DFT results

Experiment gives Mo2S3 (P21/m) a volume of 16.48 Å³/atom (diffraction). With BEEF-vdW, we obtain for Mo2S3 in P21/m an atomic volume of 16.9 Å³/atom.